Computed values

We ran DFT-HSE06 on Ge1 Mn2 Te3 in Pmn21 and found that its theoretical band gap is 0.8 eV.

We ran DFT-r2SCAN on Li2Ti3Al5 in P4/mmm and found that its net magnetic moment is 0.0 μB per atom.

We ran DFT-r2SCAN on Tm2Yb5O8 in R-3m and found that its density is 10.98 g/cm³ and its energy above competing phases is 51 meV/atom.

When B4 Ir4 La1 in P42/n is calculated with DFT-PBE, the density is 13.25 g/cm³, the energy above competing phases is -53 meV/atom, the cohesive energy is 7.08 eV/atom and the states at Fermi level is 0.27 per eV per atom.

When Ba1 Gd1 H6 Rb1 in Cc is calculated with DFT-r2SCAN, the net magnetic moment is 0.0 μB per atom.

When L21 Ni2VGa is calculated with DFT-r2SCAN, the volume is 12 Å³ per atom. In experiments on Ni2VGa (Fm-3m), the volume is 12.23 Å³/atom (diffraction).

When Bi2 O3 in C2/m is calculated with r2SCAN+rVV10, the volume is 17 Å³ per atom. As measured, Bi2 O3 (P-421c) has a volume of 16.88 Å³/atom (diffraction).

We ran DFT-r2SCAN on Li10Mn2O7 in I-4m2 and found that its density is 2.83 g/cm³, its energy above competing phases is 17 meV/atom and its cohesive energy is 4.18 eV/atom.

When Li2Se in P63mc is calculated with DFT-r2SCAN, the formation energy is -1.4 eV per atom. Experiment gives Li2Se (Fm-3m) a formation enthalpy of -401.8 kJ/mol, or -1.388 eV/atom.

We ran DFT-r2SCAN on Mg2 Mn1 Zn3 in R-3m and found that its largest atomic moment is 3.63 μB, its magnetisation is 0.00 T, its size of the spin polarisation at Fermi level is 0.0 % and its lead of parallel spins over the best other order is -210 meV per magnetic atom.

We ran r2SCAN+rVV10 on Cd1 Na2 Se2 in P-3m1 and found that its density is 4.27 g/cm³, its energy above competing phases is 38 meV/atom and its cohesive energy is 2.84 eV/atom.

We ran DFT-r2SCAN on Ba1 F6 V2 in P63/mcm and found that its net magnetic moment is 0.0 μB per atom.